Compound	Symmetry	System	Method	Result	measured
VNbP2	Pmc21	on the lattice of VWP2	N12	density of states within about 0.2 eV of the Fermi energy 0.393 states/eV per atom	-
Cu3Pd	No. 63	cell parameters taken from PdZn3	DFT (PBEsol)	density of states within about 0.2 eV of the Fermi energy 0.366 states/eV per atom	-
Co2FeRh	No. 119	at 4 gigapascals	rev-vdW-DF2	density of states within about 0.2 eV of the Fermi energy 1.642 states/eV per atom; Fermi-surface average of vF 2.238 10⁵ m/s; spin polarisation in the vicinity of the Fermi level 5.98 %; largest on-site spin moment 2.380 Bohr magnetons	-
AgBi2In2Ni	No. 22	-	DFT (r2SCAN)	density of states within about 0.2 eV of the Fermi energy 0.451 states/eV per atom	-
SeTa2	No. 129	+0.8% uniaxial deformation along [100]	r2SCAN+D3(BJ)	density of states within about 0.2 eV of the Fermi energy 0.591 states/eV per atom; energy difference ΔE with respect to the unstrained lattice 0.724 meV atom⁻¹; applied uniaxial stress (σ > 0 for tension) 1.566 GPa	-
In2Sr	No. 129	-	hybrid DFT (HSE06)	density of states within about 0.2 eV of the Fermi energy 0.180 states/eV per atom	-
CaF2-type NiSi2	-	-	r2SCAN+rVV10	density of states within about 0.2 eV of the Fermi energy 0.272 states/eV per atom; Fermi-surface average of vF 6.595 10⁵ m/s; isotropically averaged Drude plasma energy 5.297 eV; product of resistivity and electron mean free path, averaged over directions 13.97 10⁻¹⁶ Ω m²	plasma energy 4.6 eV (Drude fit to optical constants)
Ba2MgRh	No. 160	-	SCAN	density of states within about 0.2 eV of the Fermi energy 0.875 states/eV per atom; Fermi-surface average of vF 3.067 10⁵ m/s	-
As3In5NSb	No. 160	at 0.5 gigapascals	BEEF-vdW	density of states within about 0.2 eV of the Fermi energy 0.104 states/eV per atom	-
Hf2MoN3	No. 71	-	HSE03+SOC	density of states within about 0.2 eV of the Fermi energy 0.296 states/eV per atom	-
Ti2InS	R3m	-	DFT (r2SCAN)	density of states within about 0.2 eV of the Fermi energy 0.796 states/eV per atom; Fermi-surface average of vF 2.610 10⁵ m/s; isotropically averaged Drude plasma energy 3.220 eV; intraband plasma energy for polarisation parallel to the basal plane 3.692 eV; Drude ħω_p (c-axis component) 1.961 eV; product of resistivity and electron mean free path, averaged over directions 15.41 10⁻¹⁶ Ω m²	-
Ge2La2Te	No. 166	-	r2SCAN+SOC	density of states within about 0.2 eV of the Fermi energy 0.378 states/eV per atom	-
Au5Sn	R32	+1.5% uniaxial strain along [0001], other dimensions held	DFT (PBEsol)	density of states within about 0.2 eV of the Fermi energy 0.270 states/eV per atom	-
In5LuRu	No. 123	cell parameters taken from LaRuIn5	DFT (r2SCAN)	density of states within about 0.2 eV of the Fermi energy 0.413 states/eV per atom	-
Hf3S4Te2	No. 12	-2% equibiaxial strain in (100)	DFT-LDA	density of states within about 0.2 eV of the Fermi energy 0.152 states/eV per atom	-
CoNi2Ru2	No. 71	-	DFT-LDA	density of states within about 0.2 eV of the Fermi energy 1.504 states/eV per atom; spin polarisation in the vicinity of the Fermi level -4.98 %; largest on-site spin moment 0.648 Bohr magnetons	-